Simulation summary

formula & space group & case & theory & remark & result & measured \\
\hline
Y-Au-Li compound Y₄Au₃Li & P4/mmm & - & LDA+SOC & doubtful: it includes the strain energy of another functional's geometry & ΔEf -0.66 eV atom⁻¹ & - \\
1T-TaS₂ & - & - & rVV10 & - & cell volume per atom 19.9 Å3/atom & TaS2 (Fmm2): volume = 35.06 Å³/atom (diffraction) \\
RhPTe & P2₁3 & - & DFT (LDA) & - & theoretical Eg^dir 1.077 eV & - \\
magnesium aluminum selenide (MgAl₂Se₄) & I-42m & under biaxial strain of +3% in the (001) plane, other dimensions fixed & DFT-PBEsol & - & total (electronic + ionic) dielectric constant 8.4 & - \\
vanadium tantalum tungsten carbide (V₃Ta₂WC₆) & P4mm & - & r2SCAN+SOC & - & cell volume per atom 10.0 Å3/atom & - \\
CdHg₂ZnTeS₃ & Amm2 & - & Stillinger-Weber (force field) & - & cell volume per atom 25.8 Å3/atom & - \\
CuCrSe2 & R3m & at 15 GPa & PBEsol+SOC & - & density of states within about 0.2 eV of the Fermi energy 0.265 states/eV per atom; maximum site-projected spin moment 2.778 μ_B; magnitude of the largest atomic orbital magnetic moment 0.004 μ_B & - \\
Zr-Ru-Sn compound ZrRu₂Sn & Fm-3m & ε_biax = -0.5% in the (001) plane & HISS & doubtful & theoretical band gap 0.80 eV & - \\